Computed values

Calculations on hexagonal CoTe (P6_3/mmc, hexagonal) with r²SCAN yield a cell volume per atom of 17 Å³/atom.

Calculations on rhombohedral ordered CdSe0.5Te0.5 (R3m, rhombohedral) with Stillinger-Weber (force field) yield a cell volume per atom of 31 Å³/atom.

In experiments on unstrained BN (F-43m), the volume is 5.91 Å³/atom (diffraction). With PBE+D3, we obtain for cubic BN (F-43m, cubic) (under biaxial strain of -1.5% in the (001) plane) a cell volume per atom of 6 Å³/atom.

Calculations on rhombohedral Ca2NCl (R-3m, rhombohedral) with LAK yield a cell volume per atom of 19 Å³/atom.

As measured, unstrained CdSe (P63mc) has a volume of 28.05 Å³/atom (diffraction). With Stillinger-Weber (force field), we obtain for wurtzite CdSe (P63mc) (-3% biaxial strain in the (0001) plane) a cell volume per atom of 27 Å³/atom.

Calculations on tetragonal Hf4SiGe3S4 (I-42m, tetragonal) with PET-OMAD-S (machine-learned potential) yield a cell volume per atom of 17 Å³/atom.

In the lab, TiH2 (Fm-3m) at ambient pressure shows a volume of 7.25 Å³/atom (diffraction). With PBE, we obtain for delta-TiH2 (Fm-3m, cubic) (pressure: 4 GPa) a cell volume per atom of 7 Å³/atom.

In experiments on ZnO (P63mc) at ambient pressure, the volume is 11.90 Å³/atom (298 K, diffraction). Calculations on rock-salt ZnO (pressure: 6 GPa) with rigid-ion Morse (force field) yield a cell volume per atom of 9 Å³/atom.

Calculations on trigonal CuPd2Sb (P3m1, trigonal) with PBEsol yield a cell volume per atom of 16 Å³/atom.

Experimentally, ZnTe (F-43m) at ambient pressure has a volume of 28.22 Å³/atom (diffraction). Calculations on cubic ZnTe (pressure: 4 GPa) with PBEsol yield a cell volume per atom of 26 Å³/atom.

In experiments on unstrained Na2S (Fm-3m), the volume is 23.39 Å³/atom (diffraction). Calculations on cubic Na2S (under biaxial strain of +1.5% in the (110) plane) with MACE-MPA-0 (machine-learned potential) yield a cell volume per atom of 24 Å³/atom.

In the lab, unstrained CsO2 (I4/mmm) shows a volume of 24.55 Å³/atom (diffraction). With PBEsol, we obtain for tetragonal CsO2 (under biaxial strain of +1% in the (110) plane) a cell volume per atom of 23 Å³/atom.